compound, symmetry, case, method, remark, result, experimental value
Mg3RuSc4, P4/mmm, -, r²SCAN+rVV10, -, calculated band gap 0.00 eV, -
Al2CuMo, P4/mmm, -, DFT (PBEsol), without LO-TO splitting, highest zone-center phonon frequency 377 cm-1, -
K3ScBr6, C2/m, -, DFT (PBEsol), doubtful, mean electron effective mass 2.61 m_e, -
Li2Se2Sr, P-3m1, -, mBEEF, -, hole mass (harmonic mean over directions) 0.610 m_e, -
HfV2Rh9, P-3m1, "+1.6% biaxial strain in the (0001) plane, other dimensions held", DFT (r2SCAN), -, mean distance to the nearest neighbour 2.676 Å; shortest distance from V to its first shell of neighbours 2.671 Å; longest distance from V to its first shell of neighbours 2.749 Å, -
A15 IrV3, Pm-3n, +3% [001] uniaxial strain, DFT (PBEsol), -, calculated band gap 0.00 eV, "unstrained IrV3 (A15, Pm-3n): band gap 0 eV (a metal, no gap)"
Ir2VZn, P4/mmm, "(001) biaxial strain, ε = +1%", DFT (PBEsol), without LO-TO splitting, highest zone-center phonon frequency 296 cm-1, -
FrO2Sc, P63/mmc, -, PET-MAD-S 1.6 (machine-learned potential), -, bulk modulus 115 GPa, -
CaMg3, Pm-3m, -, hybrid DFT (HSE06), doubtful, mean Fermi velocity 9.332 10⁵ m/s, -
TaV4, R-3m, -, DFT (PBEsol), -, "elastic constant C33 250.5 GPa; elastic constant C44 58.43 GPa; Drude plasma energy (mean over directions) 6.095 eV; Drude plasma energy (in the basal plane) 6.096 eV; resistivity times mean free path, ρλ (mean over directions) 5.142 10⁻¹⁶ Ω m²; resistivity times mean free path, ρλ (in the basal plane) 5.101 10⁻¹⁶ Ω m²", -
NiPt3Si8, Pm-3m, -, DFT (LDA), -, volume 15.0 Å³/atom, -
InO8Rh2ScZn2, C2/m, -, AM05, -, volume 11.6 Å³/atom, -
palladium silicide, Immm, -, PET-OMat-S (machine-learned potential), -, volume 14.4 Å³/atom, Pd2Si (P-62m): volume 13.94 Å³/atom (diffraction)
Mg4NbO5, I4/m, -, LDA+SOC, -, density of states within about 0.2 eV of the Fermi level 0.518 states/eV per atom, -
Al5N2P3, R3m, -, PET-MAD-S 1.6+D3(BJ) (machine-learned potential), -, lowest optical phonon at the zone centre (negative if imaginary) 82.03 cm⁻¹, -
ferroelectric orthorhombic zirconium dioxide, -, "+1% (010) biaxial strain, out-of-plane dimension fixed", DSH, -, calculated smallest direct gap 6.598 eV, "unstrained ZrO2 (monoclinic, P21/c): smallest direct gap 5.3 eV (electron energy loss spectroscopy)"
Ba3MgCd2O6, C2, -, CAM-B3LYP, -, transverse speed of sound in a polycrystal 2.281 km/s; elastic Debye temperature 286.9 K, -
Rb2TeBr4, I4/mmm, -, optB88-vdW, without LO-TO splitting, highest zone-center phonon frequency 153 cm-1, -
Na3S2Se2V, Cmm2, -, DFT (r2SCAN), -, mean electron effective mass 3.03 m_e, -
Zn4SeS2Te, Cm, +3.6% uniaxial strain along [100], hybrid DFT (HSE06), -, calculated band gap 1.53 eV, -
Mo2Pb3Sb, Fmm2, lattice fixed to that of Mo2Sn3Sb, hybrid DFT (HSE06), without LO-TO splitting, highest zone-center phonon frequency 236 cm-1, -
NScZr3, Pm-3m, -, MACE-MPA-0 (machine-learned potential), -, volume 18.9 Å³/atom, -
Be2Cd2S3Se, R3m, -, evGW0@r²SCAN, -, calculated smallest direct gap 2.917 eV, -
In3BN4, P-43m, -, vdW-DF3-opt2, -, density of states within about 0.2 eV of the Fermi level 0.049 states/eV per atom, -
CsF4KRb2, Imm2, lattice fixed to that of CsRb2AgF4, DFT (PBEsol), -, lowest optical phonon at the zone centre (negative if imaginary) -68.12 cm⁻¹; mean electronic relative permittivity 2.255; long-wavelength refractive index (mean over directions) 1.502, -
LaRbSTe, R3m, -, PET-MAD-S 1.6 (machine-learned potential), without LO-TO splitting, highest zone-center phonon frequency 211 cm-1, -
InOY3, Pm-3m, -, DFT (LDA), -, formation energy -1.68 eV/atom, -
H6IrNaSn, P3m1, -, DFT (PBEsol), -, elastic constant C13 10.67 GPa; elastic constant C33 22.75 GPa; elastic constant C44 1.15 GPa; Poisson's ratio (Hill average) 0.410, -
Al2Pt2TaV, P-4m2, -, BEEF-vdW, -, highest zone-centre vibration of the computed cell 324.7 cm⁻¹; energy of mixing from TaPtAl and VPtAl in the F-43m structure 12.80 meV/atom, -
Cd4HgS3Te2, R3m, -, PBEsol+D3(BJ), -, volume 27.9 Å³/atom, -
barium zincate, Cmcm, "(001) biaxial strain, ε = -1%", rigid-ion Morse (force field), -, volume 15.3 Å³/atom, unstrained BaZnO2 (P3121): volume 17.00 Å³/atom (diffraction)
Pd2Si3, P63/mmc, -, rev-vdW-DF2, -, formation energy -0.25 eV/atom, -